First-principles data

r2SCAN meta-GGA run on Sc2 Sn1 Y1 in Cmcm finished: magnetic moment = 0.00 μB per atom
r2SCAN+rVV10 run on Be1 C64 O64 Ru15 in C2/m finished: magnetic moment = 0.00 μB per atom
r2SCAN meta-GGA run on B6 Co12 Nd1 in R-3m (remark: 4f moments left out) finished: magnetic moment = 0.51 μB per atom; vs experimental value: saturation moment per atom = 0.432 μB (4 K, at 2 T)
r2SCAN meta-GGA run on Al3 C1 Hf3 in Fd-3m finished: magnetic moment = 0.00 μB per atom
r2SCAN meta-GGA run on Y6 Zn23 in Fm-3m finished: magnetic moment = 0.00 μB per atom
r2SCAN meta-GGA run on Se1 Si1 Y2 in I41/amd finished: magnetic moment = 0.00 μB per atom
r2SCANh run on Ba7 O48 Rh1 Ta16 in P-31m (remark: the magnetic order is undecided) finished: magnetic moment = 0.04 μB per atom
r2SCAN+rVV10 run on As2 Au1 La1 Zn1 in P3m1 finished: magnetic moment = 0.00 μB per atom
r2SCAN meta-GGA run on Nb4InC2As in P-6m2 finished: magnetic moment = 0.00 μB per atom
r2SCAN meta-GGA run on Nb7 O32 Si8 Ta1 in I-42m (remark: the magnetic order is undecided) finished: magnetic moment = 0.00 μB per atom
B3LYP run on MgHgO2 in R-3m finished: magnetic moment = 0.00 μB per atom
r2SCAN meta-GGA run on Sc5Ni4Ge6 in Immm finished: magnetic moment = 0.00 μB per atom
r2SCAN+rVV10 run on hexagonal antiperovskite Ba3BiN finished: magnetic moment = 0.00 μB per atom
r2SCAN meta-GGA run on Cu2SnTeS2 in Cmc21 finished: magnetic moment = 0.00 μB per atom
r2SCAN meta-GGA run on Pb3 Sn1 Te4 in P4/mmm finished: magnetic moment = 0.00 μB per atom
r2SCAN meta-GGA run on Zn8Ta15WN32 in Cm finished: magnetic moment = 0.00 μB per atom
r2SCAN meta-GGA run on Ge7 P10 Sr1 in P1 finished: magnetic moment = 0.00 μB per atom
r2SCAN meta-GGA run on Eu2 Mn1 O7 Si2 in P-421m finished: magnetic moment = 0.75 μB per atom; vs experimental value: saturation moment per atom = 0.75 μB (powder, M(H) up to 9 T at 1.8 K)
r2SCAN+rVV10 run on Hg1 Mg2 Se3 in I-4m2 finished: magnetic moment = 0.00 μB per atom
r2SCAN meta-GGA run on MoB in P-6m2 finished: magnetic moment = 0.00 μB per atom
r2SCAN meta-GGA run on Li2ZnGeO4 in Pc finished: magnetic moment = 0.00 μB per atom
r2SCAN meta-GGA run on BaSn2O3 in C2/c finished: magnetic moment = 0.00 μB per atom
DFT (PBEsol) run on Cu1 Nb5 in P4/mmm finished: magnetic moment = 0.00 μB per atom
HSE06 hybrid DFT run on Cu3 K1 O32 W8 Y4 in C2 finished: magnetic moment = 0.00 μB per atom
r2SCAN+U run on Cu23 Lu24 O72 Y1 in P-1 finished: magnetic moment = 0.00 μB per atom
r2SCAN meta-GGA run on In5 O12 Sc3 in Ia-3d finished: magnetic moment = 0.00 μB per atom
r2SCAN meta-GGA run on Cu5 Li1 Pd2 in Pbam finished: magnetic moment = 0.00 μB per atom
HSE06 hybrid DFT run on In1 K2 Na1 Sb2 in Cmce finished: magnetic moment = 0.00 μB per atom
HSE06 hybrid DFT run on mercuric sulfate in Pmn21 finished: magnetic moment = 0.00 μB per atom
r2SCAN+rVV10 run on Ba2Ca3Mg2 in I4/mmm (remark: the magnetic order is undecided) finished: magnetic moment = 0.07 μB per atom
r2SCAN meta-GGA run on Cu4 Ga3 Hg8 S16 Ta1 in I-4 finished: magnetic moment = 0.00 μB per atom
r2SCAN+rVV10 run on half-Heusler yttrium platinum bismuthide finished: magnetic moment = 0.00 μB per atom